Compound; Symmetry; Case; Theory; Remark; Result; experiment
CrAu5; C2/m; -2% uniaxial strain along [001]; PBEsol+DMFT; -; "largest lasting moment of a d shell in the paramagnet 4.406 μB; largest instantaneous moment of a d shell 4.479 μB"; -
ZrTiPd2Si2; P-4m2; -; DFT-PBEsol; -; volume 17.4 Å³ per atom; -
Mn₃B₄; Immm, #71; (010) biaxial strain, ε = +2%; SevenNet-0 (machine-learned potential); -; volume 8.2 Å³ per atom; unstrained Mn3B4 (Immm): volume 8.24 Å³/atom (diffraction)
In₂TeS; Ima2, #46; -; DFT-r2SCAN; -; volume 29.8 Å³ per atom; -
YGeTaO₆; P312, #149; (0001) biaxial strain, ε = -3%; DFT-PBEsol; -; theoretical band gap 3.80 eV; -
Ti₂Al₃Co₃; R3̄m, #166; -; EAM (force field); without LO-TO splitting; highest zone-center phonon 357 cm⁻¹; -
La₄TiAsTe₂; P2/m, #10; -; DFT-HSE06; -; "density of states within about 0.2 eV of the Fermi level 0.419 states/eV per atom; spin polarisation near the Fermi level -24.62 %; largest spin moment on one atom 2.387 μB"; -
MgIrNiGa; F4̄3m, #216; -; DFT-PBEsol; -; volume 13.4 Å³ per atom; -